Computed values

* Co2GeNi2Si3 (space group No. 6): MACE-MPA-0 (machine-learned potential) shear modulus (Hill average) 75.74 GPa, Young's modulus (Hill average) 197.0 GPa
* Cu2O (space group No. 224): PBE+U shear modulus (Hill average) 5.24 GPa, Young's modulus (Hill average) 15.44 GPa, elastic constant C11 106.2 GPa, elastic constant C12 94.52 GPa, elastic constant C44 4.85 GPa [experiment: shear modulus 10.3 GPa (Cu2O type, 293 K, Hill average from single-crystal elastic constants, ultrasonic pulse), Young's modulus 30.12 GPa (cuprite, 293 K), C11 121 GPa, C12 105 GPa (cuprite, simple cubic, quoted earlier experiment), C44 12.1 GPa (pulse-echo)]
* BrClH2Sr2 (space group No. 99): PET-OMAD-S (machine-learned potential) shear modulus (Hill average) 21.11 GPa, Young's modulus (Hill average) 53.25 GPa, elastic constant C11 72.92 GPa, elastic constant C12 22.84 GPa, elastic constant C13 28.44 GPa, elastic constant C33 40.59 GPa
* zinc blende AsIn: DFT (PBE) shear modulus (Hill average) 25.24 GPa, Young's modulus (Hill average) 64.51 GPa, elastic constant C11 70.44 GPa, elastic constant C12 37.33 GPa, elastic constant C44 33.49 GPa, Poisson's ratio (Hill average) 0.278 [experiment: shear modulus 30.5 GPa (isotropic average), Young's modulus 74 GPa, C11 83.3 GPa (cubic, 298 K), C12 45.26 GPa (zincblende, 298 K, n-type, ultrasound), C44 39.59 GPa (zinc blende, 300 K), Poisson's ratio 0.3]
* CaAl2Si2-type As2BaCd2: DFT (PBEsol) shear modulus (Hill average) 28.83 GPa, Young's modulus (Hill average) 72.85 GPa, elastic constant C11 96.30 GPa, elastic constant C12 29.69 GPa, elastic constant C13 30.63 GPa, elastic constant C33 87.82 GPa
* PdSb2Sn (space group No. 160): PET-OMat-S (machine-learned potential) shear modulus (Hill average) 7.21 GPa, Young's modulus (Hill average) 20.64 GPa, elastic constant C11 60.62 GPa, elastic constant C12 41.45 GPa, elastic constant C13 44.02 GPa, elastic constant C33 73.82 GPa
* AsBiSe4 (space group No. 8): PET-OMat-S (machine-learned potential) shear modulus (Hill average) 10.49 GPa, Young's modulus (Hill average) 28.05 GPa, Poisson's ratio (Hill average) 0.337, longitudinal speed of sound in a polycrystal 2.657 km/s, transverse speed of sound in a polycrystal 1.318 km/s, elastic Debye temperature 145.9 K
* CoFe8Ni3 (space group No. 164): SevenNet-0 (machine-learned potential) shear modulus (Hill average) 67.66 GPa, Young's modulus (Hill average) 186.7 GPa, elastic constant C11 388.4 GPa, elastic constant C12 213.4 GPa, elastic constant C13 164.0 GPa, elastic constant C33 478.4 GPa
* CsTlTiCl6 (space group P3m1): DFT (PBE) shear modulus (Hill average) 2.87 GPa, Young's modulus (Hill average) 7.62 GPa, elastic constant C11 22.43 GPa, elastic constant C12 10.54 GPa, elastic constant C13 3.66 GPa
* AlCu2InO4 (space group No. 164): DFT (PBE) shear modulus (Hill average) 46.96 GPa, Young's modulus (Hill average) 126.5 GPa, elastic constant C11 184.2 GPa, elastic constant C12 81.28 GPa, elastic constant C13 97.28 GPa
* Mg3In2GeO8 (space group Cm): SevenNet-0 (machine-learned potential) shear modulus (Hill average) 52.21 GPa, Young's modulus (Hill average) 138.4 GPa, Poisson's ratio (Hill average) 0.326, longitudinal speed of sound in a polycrystal 6.413 km/s, transverse speed of sound in a polycrystal 3.259 km/s, elastic Debye temperature 473.1 K
* C6NbSi5 (space group No. 156): SevenNet-0 (machine-learned potential) shear modulus (Hill average) 100.1 GPa, Young's modulus (Hill average) 258.1 GPa, elastic constant C11 353.2 GPa, elastic constant C12 137.1 GPa, elastic constant C13 116.9 GPa, elastic constant C33 392.8 GPa
* Br3Cd2Cs2I3 (space group No. 166): DFT (PBEsol) shear modulus (Hill average) 11.66 GPa, Young's modulus (Hill average) 30.39 GPa, elastic constant C11 40.81 GPa, elastic constant C12 17.72 GPa, elastic constant C13 18.94 GPa, elastic constant C33 38.30 GPa
* thortveitite-type Cd2O7V2: DFT (PBE) shear modulus (Hill average) 26.31 GPa, Young's modulus (Hill average) 71.32 GPa, Poisson's ratio (Hill average) 0.355, longitudinal speed of sound in a polycrystal 5.091 km/s, transverse speed of sound in a polycrystal 2.412 km/s
* AsGa3P2 (space group No. 44): DFT (PBEsol) shear modulus (Hill average) 49.82 GPa, Young's modulus (Hill average) 123.7 GPa, Poisson's ratio (Hill average) 0.241, Vickers hardness (empirical estimate) 7.523 GPa, longitudinal speed of sound in a polycrystal 5.646 km/s
* CGaGeNb (space group No. 160): PET-OMAD-S (machine-learned potential) shear modulus (Hill average) 16.19 GPa, Young's modulus (Hill average) 46.34 GPa, elastic constant C11 128.3 GPa, elastic constant C12 81.18 GPa, elastic constant C13 104.9 GPa, elastic constant C33 242.3 GPa
* ZnO (space group R-3m), on the lattice of NiO: SevenNet-l3i5 (machine-learned potential) shear modulus (Hill average) 79.24 GPa, Young's modulus (Hill average) 214.4 GPa, elastic constant C11 355.8 GPa, elastic constant C12 185.8 GPa, elastic constant C44 75.59 GPa, Poisson's ratio (Hill average) 0.353 [experiment: unstrained ZnO (P63mc): shear modulus 45.6 GPa (polycrystal, 298 K, density 5700 kg/m3, read from graph), Young's modulus 123.5 GPa (bulk reference value, conventional grain size); unstrained ZnO (zincite, P63mc): Poisson's ratio 0.357 (polycrystal, 298 K, 99% dense, ultrasonic interferometry)]
* Au5V4 (space group No. 139): PET-MAD-S 1.6 (machine-learned potential) shear modulus (Hill average) 24.82 GPa, Young's modulus (Hill average) 70.70 GPa, elastic constant C11 156.3 GPa, elastic constant C12 153.8 GPa, elastic constant C13 149.8 GPa, elastic constant C33 185.2 GPa
* AlB4Cr4Ga (space group No. 65): MACE-MPA-0 (machine-learned potential) shear modulus (Hill average) 144.9 GPa, Young's modulus (Hill average) 356.8 GPa
* BaBi2Mg2 (space group No. 164): DFT-LDA shear modulus (Hill average) 24.75 GPa, Young's modulus (Hill average) 61.54 GPa, elastic constant C11 73.95 GPa, elastic constant C12 24.23 GPa, elastic constant C13 24.47 GPa
* PdNi3SiGe3 (space group Pm): PET-OMat-S (machine-learned potential) shear modulus (Hill average) 50.97 GPa, Young's modulus (Hill average) 135.7 GPa
* CoPdGeSi (space group Pmm2): PET-OMat-S (machine-learned potential) shear modulus (Hill average) 50.87 GPa, Young's modulus (Hill average) 137.6 GPa, Poisson's ratio (Hill average) 0.353
* Ag2Ni (space group No. 71): EAM (force field) shear modulus (Hill average) 37.91 GPa, Young's modulus (Hill average) 102.8 GPa, Poisson's ratio (Hill average) 0.356, longitudinal speed of sound in a polycrystal 4.153 km/s, transverse speed of sound in a polycrystal 1.962 km/s, elastic Debye temperature 264.1 K
* 2H-CdI2: rVV10 shear modulus (Hill average) 8.55 GPa, Young's modulus (Hill average) 22.53 GPa, energy relative to the R-3m structure -0.20 meV/atom [experiment: shear modulus 8.51 GPa (CdI2 type, 298 K, Hill average from single-crystal constants, Brillouin scattering)]